{"compound": "tetragonal Pd2MnSb", "space_group": "No. 123", "system": "spins ferromagnetic", "method": "rSCAN", "ΔE_f [eV atom⁻¹]": -0.41}
{"compound": "trigonal GdYO3", "space_group": "No. 156", "method": "HSE06", "remark": "doubtful: the k-points may have missed a band edge, or a crossing of bands", "calculated band gap [eV]": 5.81}
{"compound": "B1 niobium carbide", "method": "SevenNet-l3i5 (machine-learned potential)", "longitudinal sound velocity v_l (polycrystalline) [km/s]": 8.258, "v_t (polycrystal) [km/s]": 4.681, "Debye temperature derived from elastic moduli [K]": 687.9, "experiment": "Debye temperature 637 K (NaCl type, 298 K, diffraction, X-ray Debye-Waller factors)"}
{"compound": "orthorhombic BiSnMn", "space_group": "No. 69", "method": "LDA", "calculated band gap [eV]": 0.00}
{"compound": "orthorhombic FeCo", "space_group": "No. 65", "system": "+1% uniaxial strain along [001]", "method": "PBEsol", "maximum first-shell bond length around iron [Å]": 2.421, "mean strain normal to the load axis [%]": -0.320}
{"compound": "Heusler MnNi2Sb", "space_group": "Fm-3m", "method": "PBEsol", "ΔE_f [eV atom⁻¹]": -0.10}
{"compound": "monoclinic ordered Sn0.2Si0.8", "space_group": "No. 12", "method": "PET-OMat-S (machine-learned potential)", "Hill shear modulus [GPa]": 44.55, "E_Hill [GPa]": 110.9, "Poisson's ratio (Hill)": 0.245, "Vickers hardness H_V from an empirical formula [GPa]": 6.726, "longitudinal sound velocity v_l (polycrystalline) [km/s]": 6.287, "v_t (polycrystal) [km/s]": 3.653}
{"compound": "half-Heusler BiNiSc", "space_group": "No. 216", "method": "PW91", "mean atomic volume [Å^3/atom]": 20.4}
{"compound": "monoclinic Ge3TiO8", "space_group": "No. 10", "method": "PBEsol", "ρ_calc [g/cm^3]": 5.632, "average distance from each atom to its closest neighbor [Å]": 1.899, "a-axis length [Å]": 4.480, "lattice parameter b [Å]": 2.891, "lattice parameter c [Å]": 8.963, "lattice parameter β (conventional cell) [degrees]": 90.08}
{"compound": "cubic Al2CoTi", "space_group": "No. 225", "system": "at 4.5 GPa", "method": "CHGNet 0.3.0 (machine-learned potential)", "mean atomic volume [Å^3/atom]": 13.3}
{"compound": "triclinic cesium strontium chloride", "space_group": "No. 1", "system": "+1.5% shear strain between [100] and [010]", "method": "HSE06@PBE", "calculated smallest direct gap [eV]": 6.439}
{"compound": "RhRuZn2", "space_group": "Fm-3m", "method": "MACE-MPA-0 (machine-learned potential)", "mean atomic volume [Å^3/atom]": 13.9}
{"compound": "monoclinic Al4Ni3", "space_group": "No. 12", "system": "+1.2% biaxial strain in the (100) plane", "method": "PBE", "calculated band gap [eV]": 0.00}
{"compound": "hexagonal Mo2Zr2C3Si", "space_group": "No. 186", "method": "r2SCAN", "a-axis length [Å]": 3.206, "lattice parameter c [Å]": 23.15, "ρ_calc [g/cm^3]": 7.068, "average distance from each atom to its closest neighbor [Å]": 2.262, "smallest first-neighbour distance of silicon [Å]": 2.586, "maximum first-shell bond length around silicon [Å]": 2.832}
{"compound": "monoclinic Hf8C3N3", "space_group": "No. 12", "system": "C2/m order with 67% unlike pairs", "method": "PBEsol", "mean atomic volume [Å^3/atom]": 13.4}
{"compound": "tetragonal copper dialuminide", "space_group": "No. 139", "method": "PBEsol", "mean atomic volume [Å^3/atom]": 14.3, "experiment": "CuAl2 (I4/mcm): volume 14.96 Å³/atom (diffraction)"}
{"compound": "rhombohedral InBN2", "space_group": "No. 160", "system": "at 2.5 GPa", "method": "PBEsol", "harmonic mean of the directional hole effective masses [m0]": 0.351}
{"compound": "rocksalt silver bromide", "space_group": "No. 225", "system": "-0.5% biaxial strain in the (111) plane", "method": "GFN1-xTB (tight binding)", "E_strained − E_unstrained [meV/atom]": 0.109, "mean in-plane stress (negative in compression) [GPa]": -0.135}
{"compound": "half-Heusler HfPtGe", "space_group": "F-43m", "method": "HSE06", "calculated band gap [eV]": 1.55}
{"compound": "BaSrTiZrO6", "space_group": "Pmmm", "method": "PBEsol", "lowest optical phonon frequency at Γ (imaginary shown as negative) [cm-1]": -276.7}
{"compound": "trigonal ZrCdCSe", "space_group": "No. 156", "system": "+2% uniaxial strain along [0001]", "method": "SevenNet-l3i5 (machine-learned potential)", "remark": "without LO-TO splitting", "highest phonon wavenumber at q = 0 (without LO–TO splitting) [cm-1]": 646}
{"compound": "CdSb2", "space_group": "Pna21", "method": "PBEsol", "ρ_calc [g/cm^3]": 5.633, "average distance from each atom to its closest neighbor [Å]": 2.791, "a-axis length [Å]": 11.11, "lattice parameter b [Å]": 6.162, "lattice parameter c [Å]": 6.129, "average distance from the Sb site to its 2 nearest neighbors [Å]": 2.795}
{"compound": "orthorhombic VCrNaO4", "space_group": "No. 62", "method": "PBE+U", "a-axis length [Å]": 9.304, "lattice parameter b [Å]": 3.015, "lattice parameter c [Å]": 10.52}
{"compound": "rocksalt sodium bromide", "system": "-0.75% biaxial strain in the (111) plane", "method": "PBE", "a-axis length [Å]": 6.005, "ρ_calc [g/cm^3]": 3.157, "average distance from each atom to its closest neighbor [Å]": 3.002, "smallest first-neighbour distance of sodium [Å]": 3.002, "maximum first-shell bond length around sodium [Å]": 3.002, "(111) out-of-plane strain [%]": 0.619, "experiment": "unstrained NaBr (Fm-3m): a = 5.974 Å (305 K, diffraction); unstrained NaBr (cubic, Fm-3m): density 3.2 g/cm³ (298 K)"}
{"compound": "tetragonal Pt2NiRu", "space_group": "No. 123", "method": "PET-OMat-S (machine-learned potential)", "lowest optical phonon frequency at Γ (imaginary shown as negative) [cm-1]": 98.34}
{"compound": "trigonal NbZrHf2S8", "space_group": "No. 164", "system": "-3% biaxial strain in the (0001) plane, other dimensions held", "method": "PBE+D3(BJ)", "density of states within about 0.4 eV of the Fermi energy [states/eV per atom]": 0.205, "E_strained − E_unstrained [meV/atom]": 22.34, "mean in-plane stress (negative in compression) [GPa]": -5.934}
{"compound": "GeSe", "system": "sheet, -1.5% biaxial strain in its plane", "method": "PET-OMAD-S (machine-learned potential)", "remark": "without LO-TO splitting", "highest phonon wavenumber at q = 0 (without LO–TO splitting) [cm-1]": 222}
{"compound": "trigonal Mo2TaN3", "space_group": "No. 164", "method": "SevenNet-l3i5 (machine-learned potential)", "remark": "without LO-TO splitting", "highest phonon wavenumber at q = 0 (without LO–TO splitting) [cm-1]": 541}
{"compound": "SiO2", "space_group": "P6222", "system": "at 4 GPa", "method": "vdW-DF", "mean atomic volume [Å^3/atom]": 13.6, "experiment": "SiO2 (P6222) at ambient pressure: volume 13.23 Å³/atom (diffraction)"}
{"compound": "mixed-valence perovskite AuCsCl3", "system": "+0.8% uniaxial strain along [001]", "method": "PBEsol", "remark": "doubtful", "average ε_∞": 12.44, "directionally averaged long-wavelength refractive index": 3.528}
{"compound": "ordered Ta0.5Nb0.5SeSI2", "system": "atomically thin sheet, +1.5% uniaxial strain in its plane, at right angles to a shortest lattice vector", "method": "HSE06@PBE", "ionisation energy [eV]": 5.39}
{"compound": "Ba2LiSbO4", "space_group": "P4/mmm", "method": "LDA", "remark": "doubtful: it includes the strain energy of another functional's geometry", "ΔE_f [eV atom⁻¹]": -2.25}